Computed values

compound; space group; case; method; remark; result; experiment
GaS; -; 2D sheet, in-plane uniaxial ε = +1%, ⊥ shortest lattice translation; RPBE; -; lowest optical-branch frequency at the BZ center (negative for an imaginary mode) 68.39 cm⁻¹; -
Zn3Al2Ge3N8; Pm; -2.4% uniaxial strain along [100]; MACE-MPA-0 (machine-learned potential); -; "energy relative to the unstrained structure 4.169 meV/atom; σ_uniaxial (tensile > 0) -4.498 GPa"; -
cubic perovskite PbSnO3; -; pressurized to 2 GPa; GGA-PBE; -; V/N 13.9 A^3/atom; PbSnO3 (Fd-3m) at ambient pressure: volume = 15.39 Å³/atom (diffraction)
Sb2SSeTe; R3m; -; MACE-MPA-0+D3(BJ) (machine-learned potential); -; "G_Hill 18.70 GPa; E_VRH 49.16 GPa; elastic stiffness coefficient c11 75.20 GPa; elastic stiffness coefficient c12 30.03 GPa; elastic stiffness coefficient c13 34.13 GPa; elastic stiffness coefficient c33 54.60 GPa"; -
HfTi3AlN3; No. 187; +1% strain applied along the [11-20] axis; GGA-PBEsol; -; "DOS near EF (about ±0.4 eV) 0.289 states/eV per atom; energy relative to the unstrained structure 1.265 meV/atom; σ_uniaxial (tensile > 0) 3.457 GPa"; -
Ni2Pd; No. 164; -; SevenNet-l3i5 (machine-learned potential); without LO-TO splitting; ω_max(Γ) 279 cm⁻¹; -
K3Cd2Cl7; I4/mmm; -0.75% biaxial strain in the (100) plane; MACE-MPA-0 (machine-learned potential); -; "energy relative to the unstrained structure 0.471 meV/atom; average in-plane stress (tensile positive) -0.337 GPa"; -
InAgBrI; No. 156; -; PBE+D3(BJ); -; V/N 40.4 A^3/atom; -
BaCoSnSe4; No. 82; -; GGA-PBE; -; "lattice parameter along the a axis 8.274 Å; c lattice constant 6.319 Å; crystallographic density Dx 4.843 g cm⁻³; average distance from each atom to its closest neighbor 2.592 Å"; -
ordered Hg0.5Zn0.5Te; No. 160; under biaxial strain of +3% in the (0001) plane; PET-OMAD-S (machine-learned potential); -; "energy relative to the unstrained structure 12.99 meV/atom; average in-plane stress (tensile positive) 2.199 GPa"; -
La2FeAlO6; No. 148; under biaxial strain of +1.5% in the (0001) plane; BLYP+U; not the ground state; largest atomic spin magnetic moment 4.306 Bohr magnetons; -
Zr2TiN3; I4/mmm; -; GGA-PBEsol; -; "DOS near EF (about ±0.2 eV) 0.379 states/eV per atom; polarization-averaged intraband plasma energy 7.200 eV; ħω_p,ab 7.845 eV; c-axis unscreened plasma energy 5.697 eV; direction-averaged ρλ 7.470 10⁻¹⁶ Ω m²; basal-plane resistivity scaling figure of merit (ρ0λ) 6.522 10⁻¹⁶ Ω m²"; -
inverse perovskite Ca3SnO; -; +1.5% strain applied along the [001] axis; GGA-PBE; -; "crystallographic density Dx 3.683 g cm⁻³; average distance from each atom to its closest neighbor 2.626 Å; minimum first-shell distance around O 2.417 Å; first-shell O bond distance (max.) 2.461 Å; mean strain normal to the load axis -0.319 %"; -
ordered InSe0.5S0.5; No. 186; -; PBEsol+D3; -; V/N 27.1 A^3/atom; -
KCu4As2; R-3m; -1.5% biaxial strain in the (0001) plane; PW91; -; V/N 17.9 A^3/atom; -
Sb2STe2; -; 2D sheet, biaxial in-plane strain ε = -2.4%; PBE0@PBE; -; computed E_gap 2.12 eV; -
2H-WSe2; -; under biaxial strain of -1% in the (0001) plane; PBE+D3(BJ); without LO-TO splitting; ω_max(Γ) 310 cm⁻¹; unstrained WSe2 (P63/mmc): highest zone-centre phonon = 310 cm⁻¹ (resonant Raman scattering)
Cr2Ga2GeO8; No. 12; -; PBE+U; -; V/N 11.7 A^3/atom; -
4H-Ge; P63/mmc; +1.8% shear strain between [1-100] and [11-20]; r2SCAN meta-GGA; -; lowest optical-branch frequency at the BZ center (negative for an imaginary mode) 51.62 cm⁻¹; -
In8HfSiO16; No. 2; pressurized to 6 GPa; PBE0@PBE; -; computed direct gap Eg,dir 3.942 eV; -
Ba2YCu3O8; No. 123; under biaxial strain of -1% in the (001) plane; r2SCAN meta-GGA; -; computed E_gap 0.00 eV; -
IrPt2Ni5Si8; No. 6; under biaxial strain of +1.2% in the (001) plane; GGA-PBEsol; -; "first-shell Ni bond distance (max.) 2.803 Å; (001) out-of-plane strain -0.816 %"; -
CdI2-type HfSe2; -; under biaxial strain of +3% in the (0001) plane; rev-vdW-DF2; -; V/N 26.4 A^3/atom; -
TiPt3Si4; No. 6; -; AM05; -; DOS near EF (about ±0.2 eV) 0.562 states/eV per atom; -
ScCrInC; No. 187; in the ScNbInC lattice; r2SCAN meta-GGA; -; "DOS near EF (about ±0.2 eV) 0.495 states/eV per atom; spin polarization around the Fermi energy -9.73 %; largest atomic spin magnetic moment 2.580 Bohr magnetons"; -
magnetite (Fe3O4); No. 227; pressurized to 4 GPa; r2SCAN meta-GGA; -; "DOS near EF (about ±0.4 eV) 0.407 states/eV per atom; spin polarization around the Fermi energy -83.16 %; largest atomic spin magnetic moment 3.758 Bohr magnetons"; Fe3O4 (Fd-3m) at ambient pressure: ordered moment = 4 μB (powder, for Fe, 298 K, A (tetrahedral) site, room temperature uncertain)
In2GaAl3N6; No. 8; under biaxial strain of -1.5% in the (001) plane; HSE06@PBE; -; computed E_gap 2.57 eV; -
ordered RbCl0.5I0.5; No. 166; -; DFT-LDA; -; computed E_gap 3.63 eV; -
HfSnS4; No. 156; (0001)-plane biaxial strain: +2%, cell clamped out of plane; PET-OMat-S+D3(BJ) (machine-learned potential); -; "energy relative to the unstrained structure 9.217 meV/atom; average in-plane stress (tensile positive) 3.158 GPa"; -
PbSiGe6; Amm2; -1.6% uniaxial strain along [010]; PET-OMat-S (machine-learned potential); -; V/N 25.4 A^3/atom; -
MoVS4; No. 187; pressurized to 2 GPa; vdW-DF-cx; -; "DOS near EF (about ±0.2 eV) 0.358 states/eV per atom; spin polarization around the Fermi energy -33.99 %; largest atomic spin magnetic moment 0.690 Bohr magnetons"; -
SrSn3Te4; No. 221; -; GGA-PBE; doubtful: the gap is so narrow that the bands may be inverted; electron band mass 0.11 m_0; -